Task: estimate the DFT-PBEsol result for the (101) surface of Ca2ReC2 (Pnma).
Answer: surface energy 1.19 J/m2

Task: estimate the DFT (r2SCAN) result for WV$_{5}$Si$_{2}$ (P$\bar{4}$m2, no. 115).
Answer: logarithmic mean energy of the phonons that couple in r2SCAN 25.5 meV, London penetration depth without defects in r2SCAN 95 nm, coherence length without defects in r2SCAN 7 nm, spread of the superconducting gap over the Fermi surface in r2SCAN 39 % and product of λ and the phonons' mean square energy in r2SCAN 748 meV²

Task: estimate the hybrid DFT (HSE06) result for Pt$_{2}$SeS (P$\bar{4}$m2, no. 115).
Answer: theoretical least direct gap 1.53 eV, density 10.37 g/cm³ and energy above competing phases 16 meV/atom

Task: estimate the DFT (r2SCAN) result for ZnTeO4 (Cmmm).
Answer: energy above competing phases 26 meV/atom

Q: What does DFT (r2SCAN) give for hexagonal trinickel nitride?
A: The product of λ and the phonons' mean square energy in r2SCAN, with any correction for spin-orbit coupling is 345 meV² and the logarithmic mean energy of the phonons that couple is 23.0 meV.

Task: estimate the DFT (r2SCAN) result for Be$_{3}$Zn$_{4}$MgTe$_{8}$ (P$\bar{4}$, no. 81).
Answer: energy of formation -0.57 eV/atom

Experiment gives SnAg3 (Pmmn) a volume of 18.49 Å³/atom (diffraction).
Task: estimate the r2SCAN+rVV10 result for SnAg$_{3}$ (I4/mmm, no. 139).
Answer: volume 18.5 Å³/atom

Task: estimate the hybrid DFT (HSE06) result for VZnMg$_{6}$O$_{8}$ (P4/mmm, no. 123) (remark: without scattering by spins).
Answer: lattice thermal conductivity along a at 300 K by the Boltzmann equation in HSE06 23.31 W/(m K), lattice thermal conductivity along b at 300 K by the Boltzmann equation in HSE06 23.31 W/(m K), lattice thermal conductivity along c at 300 K by the Boltzmann equation in HSE06 20.03 W/(m K), mean lattice thermal conductivity with one isotope of each element at 300 K by the Boltzmann equation in HSE06 22.90 W/(m K) and lattice thermal conductivity in its best direction at 300 K by the Boltzmann equation in HSE06 23.31 W/(m K)

Task: estimate the r2SCAN+U result for WZrO$_{5}$ (P4/n, no. 85).
Answer: density 6.02 g/cm³ and energy above competing phases 147 meV/atom

Q: What does r2SCAN+rVV10 give for carbon ditelluride(021) surface (Cmce, no. 64)?
A: The surface energy is 0.19 J/m2.

Q: What does r2SCAN+U give for Cu$_{7}$Na$_{3}$O$_{5}$ (P$\bar{6}$2c, no. 190)?
A: The density is 4.68 g/cm³.

Q: What does hybrid DFT (HSE06) give for Ir$_{2}$MgS$_{4}$ (Fd$\bar{3}$m, no. 227) (temperature: 300)?
A: The lattice thermal conductivity in its best direction at 300 K by the Boltzmann equation in HSE06 is 33.63 W/(m K), the mean lattice thermal conductivity with one isotope of each element at 300 K by the Boltzmann equation in HSE06 is 33.99 W/(m K), the share of the heat-carrying phonons' scattering that is by four-phonon collisions at 300 K by the Boltzmann equation in HSE06 is 2.9 %, the free path beyond which half of the heat is carried at 300 K by the Boltzmann equation in HSE06 is 288.5 nm, the lattice thermal conductivity along a at 300 K by the Boltzmann equation in HSE06 is 33.63 W/(m K) and the lattice thermal conductivity along b at 300 K by the Boltzmann equation in HSE06 is 33.63 W/(m K).

Q: What does DFT (r2SCAN) give for PdLiSb (P6$_{3}$/mmc, no. 194)?
A: The density is 7.31 g/cm³, the energy above competing phases is 29 meV/atom, the cohesive energy is 3.32 eV/atom and the states at Fermi level is 0.34 per eV per atom.

Q: What does r2SCAN+rVV10 give for CoAsTe (P2$_{1}$3, no. 198)?
A: The shear modulus is 96 GPa and the Young's modulus is 227 GPa.

Q: What does r2SCAN+rVV10 give for alpha′-InAg$_{3}$?
A: The plasma frequency along a is 8.63 eV, the plasma frequency along b is 8.63 eV, the plasma frequency along c is 8.63 eV and the highest plasma frequency of any direction is 8.63 eV.

Q: What does r2SCAN with the gap of G0W0 from r2SCAN, with independent particles give for Pd$_{2}$Ca$_{3}$O$_{6}$ (C2/c, no. 15) (gap: G0W0, wavelength: 193, period: 100, width: 30, height: 150)?
A: The film's refractive index n at 193 nm is 2.24 and the film's extinction coefficient k at 193 nm is 1.05.

Task: estimate the Boltzmann equation in the hybrid HSE06 result for nickelous nitrate (P2$_{1}$/c, no. 14) (temperature: 300).
Answer: mean width of the phonons, as a share of their frequency, at 300 K by the Boltzmann equation in HSE06 4.09 % and share of the lattice thermal conductivity that is tunnelling between modes at 300 K by the Boltzmann equation in HSE06 15.81 %

Q: What does Boltzmann equation in r2SCAN+rVV10 give for Cs2RbBiTe3 (P213)?
A: The share of the lattice thermal conductivity that is tunnelling between modes at 300 K by the Boltzmann equation in r2SCAN is 43.00 %, the ratio of the best direction's lattice thermal conductivity to the worst's at 300 K by the Boltzmann equation in r2SCAN is 1.00, the lattice thermal conductivity in its worst direction at 300 K by the Boltzmann equation in r2SCAN is 0.22 W/(m K), the mean width of the phonons, as a share of their frequency, at 300 K by the Boltzmann equation in r2SCAN is 5.00 % and the mean lattice thermal conductivity in r2SCAN with dispersion forces at 300 K is 0.22 W/(m K).

Q: What does DFT (r2SCAN) give for In$_{6}$Cu$_{3}$TlSiTe$_{13}$ (P1, no. 1) (temperature: 300)?
A: The lattice thermal conductivity along c at 300 K by the Boltzmann equation in r2SCAN is 0.25 W/(m K).

Q: What does r2SCAN+D3 give for TaTiSr$_{2}$O$_{6}$ (I4/m, no. 87)?
A: The energy of formation is -3.39 eV/atom.

Q: What does ensemble Monte Carlo (on r2SCAN's valleys corrected by HSE06) give for germanium disulphide (P4$_{2}$/nmc, no. 137)?
A: The fall of the electrons' velocity between the field of its maximum and twice that field is 17 %, the maximum drift velocity of electrons is 1.34 10⁷ cm/s, the field at which electrons reach 90% of their maximum velocity is 51 kV/cm, the electron mobility along the field by Monte Carlo is 340 cm²/(V s), the mean energy of electrons at 100 kV/cm is 0.249 eV and the mean velocity of electrons over their first 50 nm at 100 kV/cm is 1.62 10⁷ cm/s.

Task: estimate the hybrid DFT (HSE06) result for VCsN$_{2}$ (Immm, no. 71).
Answer: theoretical least direct gap 1.73 eV

In the lab, NO2F (solid) shows a density of 1.92 g/cm³.
Task: estimate the r2SCAN+rVV10 result for nitryl fluoride (C2/c, no. 15).
Answer: density 2.13 g/cm³, energy above competing phases -133 meV/atom and cohesive energy 3.37 eV/atom

Q: What does DFT (r2SCAN) give for InErO$_{3}$ (Ibca, no. 73)?
A: The Fröhlich coupling α of the electrons is 1.33, the binding of the electrons' large polaron is 93.9 meV, the mass of the electrons' large polaron is 0.420 mₑ, the mean energy of the longitudinal polar phonons is 70 meV, the electronic permittivity behind the polarons is 3.99 and the static permittivity behind the polarons is 11.6.

Q: What does DFT (r2SCAN) give for ZrSrTeO$_{6}$(0001) surface (P312, no. 149)?
A: The surface energy is 0.78 J/m2.

Q: What does r2SCAN+U give for BaCu2O4 (P4/mnc)?
A: The density is 4.95 g/cm³ and the energy above competing phases is 56 meV/atom.

Q: What does r2SCAN+rVV10 give for SnMgLi (F$\bar{4}$3m, no. 216)?
A: The volume is 24.6 Å³/atom.

Q: What does DFT (r2SCAN) give for Cu5HgSn2Te4Se4 (P-42m) (wavelength: 633, thickness: 10)?
A: The least plasma energy over polarisations is 1.42 eV, the ratio of the second-greatest to the greatest of the three principal plasma energies is 1, the reflectance at 633 nm is 27 %, the plasmonic quality −ε1/ε2 at 633 nm is 0.00, the lightness L* is 62 and the redness a* is -5.

Task: estimate the hybrid DFT (HSE06) result for Cu$_{2}$SiTe$_{3}$ (Pnma, no. 62).
Answer: theoretical band gap 0.82 eV

Q: What does DFT (r2SCAN) give for Ta$_{3}$SbS$_{6}$ (P6$_{3}$22, no. 182)?
A: The volume is 20.2 Å³/atom.

Task: estimate the DFT (r2SCAN) result for Ir$_{8}$MgSc$_{4}$Lu$_{3}$ (P4/mmm, no. 123).
Answer: phonon-limited resistivity at 300 K along the best direction in r2SCAN 2.56 μΩ cm

Q: What does r2SCAN+U+rVV10 give for WOF$_{6}$(021) surface (Cm, no. 8)?
A: The surface energy is 0.09 J/m2.